| Compound | Symmetry | System | Theory | Remark | Result | measured |
|---|---|---|---|---|---|---|
| rhombohedral RbAu$_3$Si | R3m, No. 160 | +1.5% biaxial strain in (11-20), no Poisson relaxation | DFT-r2SCAN | - | calculated minimum vertical band gap 0.297 eV | - |
| GaAsO3 | R3m | - | HLE16 | - | calculated minimum vertical band gap 3.776 eV | - |
| orthorhombic BeZn$_4$Se$_3$Te$_2$ | Imm2, No. 44 | -0.5% [010] uniaxial strain | optB88-vdW+U | - | calculated minimum vertical band gap 1.433 eV | - |
| zinc-blende ZnS | F-43m | +2% biaxial strain in the (110) plane | DFT-HSE06 | - | calculated minimum vertical band gap 3.131 eV | unstrained ZnS (sphalerite, F-43m): band gap 3.6 eV |
| orthorhombic germanium(IV) selenide (GeSe$_2$) | C222$_1$, No. 20 | - | r²SCAN-L | - | calculated minimum vertical band gap 1.321 eV | GeSe2 (P21/c): band gap 2.5 eV (crystalline) |
| monoclinic BaSrPtO$_3$ | C2/m, No. 12 | - | DD-PBE0+SOC | - | calculated minimum vertical band gap 2.161 eV | - |
| orthorhombic KRbO$_2$ | Imm2, No. 44 | - | DD-r²SCANH | - | calculated minimum vertical band gap 5.649 eV | - |
| tetragonal yttrium vanadate (YVO$_4$) | I4$_1$/a, No. 88 | in the unit cell of ScVO$_4$ | DFT-r2SCAN | - | calculated minimum vertical band gap 3.217 eV | unstrained YVO4 (I41/amd): band gap 3.8 eV |
| orthorhombic Ga$_3$AlPAs$_3$ | Amm2, No. 38 | -0.75% isotropic strain within the (001) plane | DFT-HSE06 | - | calculated minimum vertical band gap 1.764 eV; strain energy per atom 1.024 meV/atom; mean in-plane stress (negative in compression) -0.991 GPa | - |
| In2GaAl3P6 | C222 | - | SOGGA11-X | - | calculated minimum vertical band gap 4.207 eV | - |
| Ba4SbCl5 | Immm | - | DFT (LDA) | - | calculated minimum vertical band gap 1.142 eV | - |
| wurtzite ZnSe | P63mc | - | DFT-HSE06 | - | calculated minimum vertical band gap 2.472 eV | band gap 2.8 eV (wurtzite, 300 K, direct) |
| KICl2 | P63/mmc | - | DFT-r2SCAN | - | calculated minimum vertical band gap 2.320 eV | - |
| LiNbO3-type magnesium metatitanate | - | - | DFT-r2SCAN | - | calculated minimum vertical band gap 4.009 eV | MgTiO3 (geikielite, R-3): band gap 3.7 eV |
| orthorhombic BiN$_2$F$_5$ | Immm, No. 71 | under +1.2% shear between [010] and [100] | r²SCAN+D3(BJ) | - | calculated minimum vertical band gap 3.183 eV | - |
| rhombohedral KNa$_2$Au$_3$SbAs | R3m, No. 160 | - | DFT-HSE06 | - | calculated minimum vertical band gap 0.890 eV | - |
| BaSiN2 | Cmce | - | AM05 | - | calculated minimum vertical band gap 3.118 eV | optical gap 4.1 eV (roughly, at an unstated temperature) |
| orthorhombic MgPbPAs | I2$_1$2$_1$2$_1$, No. 24 | - | DFT-HSE06 | - | calculated minimum vertical band gap 0.759 eV | - |
| monoclinic ZnPb$_5$Se$_6$ | C2/m, No. 12 | - | SOGGA11-X | - | calculated minimum vertical band gap 2.920 eV | - |
| double perovskite Sr2AlTaO6 | Fm-3m | - | Hartree-Fock | - | calculated minimum vertical band gap 13.74 eV | - |
| rhombohedral BaSrTe$_2$ | R-3m, No. 166 | -1.5% [11-20] uniaxial strain | DFT-HSE06 | - | calculated minimum vertical band gap 2.907 eV; strain energy per atom 1.219 meV/atom; uniaxial stress σ (positive in tension) -0.624 GPa | - |
| monoclinic SrLi$_2$GeS$_2$Se$_2$ | C2, No. 5 | -1% isotropic strain within the (001) plane | MS0 | - | calculated minimum vertical band gap 2.289 eV | - |
| Mo3WO12 | Cm | +2.4% biaxial strain in the (001) plane | DFT-HSE06 | - | calculated minimum vertical band gap 2.886 eV | - |
| monoclinic Ga$_2$AlSbAs$_2$ | Cm, No. 8 | - | DFT-r2SCAN | - | calculated minimum vertical band gap 0.998 eV | - |
| rhombohedral Ir$_4$P$_4$Te$_3$S | R3, No. 146 | +3% isotropic strain within the (0001) plane | BLYP | - | calculated minimum vertical band gap 0.928 eV | - |
| monoclinic Cd$_2$MgCaSe$_4$ | P2/m, No. 10 | - | DFT-HSE06 | - | calculated minimum vertical band gap 1.558 eV | - |
| rhombohedral InAlO$_3$ | R3c, No. 161 | - | DFT (LDA) | - | calculated minimum vertical band gap 2.651 eV | - |
| monoclinic lanthanum orthovanadate (LaVO$_4$) | C2/c, No. 15 | in the unit cell of LaNbO$_4$ | DFT-HSE06 | - | calculated minimum vertical band gap 4.579 eV | - |
| orthorhombic K$_4$IBrCl$_2$F$_4$ | Amm2, No. 38 | -1.5% isotropic strain within the (001) plane | ωB97X | - | calculated minimum vertical band gap 8.352 eV | - |
| Hg2SnGeP4 | I-4 | - | r²SCAN+SOC | - | calculated minimum vertical band gap 0.197 eV | - |
| rhombohedral InGa$_4$PAs$_4$ | R3m, No. 160 | at 1 GPa | DFT-PBEsol | doubtful: the gap is so narrow that the bands may be crossed or inverted | calculated minimum vertical band gap 0.131 eV | - |
| ZnAlGaSe2STe | P1 | - | DFT-PBEsol | - | calculated minimum vertical band gap 1.683 eV | - |